NbGeC2 (No. 156), on the lattice of NbSiC2 by WC -> DOS within ~0.4 eV of EF 0.219 states/eV per atom
cubic dimagnesium stannide by DFT-LDA -> mean atomic volume 25 Å³/atom [measured: volume = 25.73 Å³/atom (diffraction)]
NiFeB2 (No. 13) by DFT-LDA -> DOS within ~0.4 eV of EF 0.539 states/eV per atom, DOS spin polarization near EF -15.92 %, maximum site-projected spin moment 0.262 μB
Zn3SSeTe (No. 8), -0.8% uniaxial strain along [010] by DFT (PBE) -> a-axis length 13.56 angstrom, b-axis lattice constant 4.058 angstrom, length of lattice vector c 5.784 angstrom, density ρ 5.016 g/cm3, mean NN distance 2.433 angstrom, d_min(Zn–first shell) 2.362 angstrom